Simulation summary

When NaInSe2 (R-3m) is calculated with GGA-PBEsol, the volume is 23.8 Å³ per atom. When it is measured, the volume is 23.79 Å³/atom (diffraction).
We ran BLYP on tetragonal ThOSe (No. 129) and found that its volume is 20.3 Å³ per atom. In the lab, it shows a volume of 19.10 Å³/atom (diffraction).
When tetragonal Tl6SeI4 (No. 128) is calculated with OFR2, the volume is 36.5 Å³ per atom. When it is measured, the volume is 37.04 Å³/atom (diffraction).
We ran SCAN on monoclinic Na2Zn3(SeO3)4 (No. 15) and found that its volume is 14.0 Å³ per atom. When Na2Zn3(SeO3)4 (C2/c) is measured, the volume is 14.16 Å³/atom (293 K, diffraction).
When orthorhombic LiInS2 is calculated with r²SCAN0, the volume is 22.6 Å³ per atom. Measurements on it find a volume of 22.43 Å³/atom (diffraction).
We ran r²SCANh on SrGeO3 (Pm-3m) and found that its volume is 10.9 Å³ per atom. In the lab, SrGeO3 (C2/c) shows a volume of 15.91 Å³/atom (293 K, diffraction).
We ran HSE06+D3 on FeSiO3 orthopyroxene (remark: D3 may have made this false) and found that its volume is 10.8 Å³ per atom. In the lab, FeSiO3 (Pbca) shows a volume of 10.94 Å³/atom (diffraction).
When Ag2In2GeSe6 (Cc) is calculated with r²SCAN+D3, the volume is 26.1 Å³ per atom. Experiment gives Ag2In2GeSe6 (Cc) a volume of 25.76 Å³/atom (diffraction).
When trigonal Rb3Sb2Br9 (No. 164) is calculated with rVV10, the volume is 36.3 Å³ per atom. As measured, it has a volume of 37.89 Å³/atom (diffraction).
When antiferroelectric orthorhombic PbHfO3 is calculated with r²SCAN+D3, the volume is 14.0 Å³ per atom. As measured, PbHfO3 (Pbam) has a volume of 13.97 Å³/atom (diffraction).
When monoclinic NbF5 (No. 12) is calculated with B3LYP (remark: it relaxed far from the starting structure), the volume is 26.0 Å³ per atom. In experiments on it, the volume is 14.72 Å³/atom (diffraction).
We ran r²SCAN+D3 on C40 CrSi2 (No. 180) and found that its volume is 11.4 Å³ per atom. Experimentally, it has a volume of 12.02 Å³/atom (diffraction).
We ran r²SCAN+U on dwornikite (NiSO4·H2O) and found that its volume is 9.6 Å³ per atom. Experiment gives it a volume of 9.49 Å³/atom (113 K, diffraction).
When Rb2CuVS4 (Fddd) is calculated with r²SCANh, the volume is 26.9 Å³ per atom. Experimentally, Rb2CuVS4 (Fddd) has a volume of 26.55 Å³/atom (293 K, diffraction).
When eta-AuSn4 (No. 68) is calculated with PBE+D3, the volume is 25.1 Å³ per atom. As measured, AuSn4 (Aea2) has a volume of 24.84 Å³/atom (diffraction).
When diaspore (AlO(OH)) is calculated with optB86b-vdW, the volume is 7.4 Å³ per atom. When it is measured, the volume is 7.38 Å³/atom (diffraction).